Calculated properties

Compound	Symmetry	Case	Theory	Remark	Calculated band-gap energy [eV]	measured
Fe2BiSbO8	Immm, no. 71	-	HSE12s	doubtful: the gap is so narrow that the bands may be crossed or inverted	0.04	-
ReFe	Pmma, no. 51	-	HSE12	-	0.00	-
LaYSi2O7	C2/m	C2 order with 67% unlike pairs	SCAN	-	5.22	-
zinc-blende cadmium selenide	F-43m, no. 216	(110)-plane biaxial strain: +1.6%	HSE12s	-	1.47	unstrained CdSe (zincblende, F-43m): band gap = 1.7 eV (300 K)
TaReS2Se2	-	nanosheet	rev-vdW-DF2	-	1.22	-
AsS	C2/c	at 4.5 GPa	LDA	-	0.55	AsS (P21/c) at ambient pressure: band gap = 2.4 eV (single crystal, photoconductivity threshold)
In3Se2S	P3m1, no. 156	P = 3 GPa	HSE06+D3(BJ)	-	1.45	-
Pb2MnWO6	P21/c	-	HSE06	not the ground state	2.45	-
VZnGa2	I-4m2, no. 119	uniaxial strain ε = +2.4% along [001]	vdW-DF3-opt2	-	0.00	-
Tl4CdHgSi2Se8	P-42m, no. 111	in the unit cell of Tl4CdHgSi2Te8	HSE06	-	1.69	-
anti-B-sesquioxide-type magnesium nitride	-	-	DD-RSH-CAM	-	2.97	Mg3N2 (anti-bixbyite, Ia-3): band gap = 2.8 eV
Ta5Fe	Cmmm, no. 65	ferromagnetic (001) planes stacked antiferromagnetically	r²SCAN	-	0.00	-
Ba2Cu4Sn2SeS5Te2	P1	-	PBEsol	-	0.66	-
NbOs3	Pm-3m, no. 221	-	PBEsol	-	0.00	-
Sc4RhCo2Hg	R-3m, no. 166	(0001)-plane biaxial strain: -1.2%	HSE06	-	0.00	-
n = 2 Ruddlesden–Popper Sr3Ti2O7	-	(100) in-plane biaxial strain of +1.5%, no out-of-plane cell relaxation	TASK	-	2.76	unstrained Sr3Ti2O7 (layered perovskite, I4/mmm): band gap = 3.2 eV
Cu4In3Sn2Sb	P3m1, no. 156	-	MS0	-	0.00	-
In5GaP2As4	P4mm	-	HSE06	-	0.00	-
americium oxychloride	-	nanosheet	HSE06	doubtful	2.29	-
Sr2CuPd3P4	P-4m2, no. 115	(001)-plane biaxial strain: -3%	LDA	-	0.00	-
Zr4SnSe6Te4	P3m1, no. 156	-	HSE06	-	0.00	-
lead polonide	Fm-3m, no. 225	-	PBEsol	-	0.26	-
C6H5NO3	P2_1/m, no. 11	P = 1 GPa	rVV10	-	2.39	-
TiMnAu6	C2/m	-	HSEsol	-	0.00	-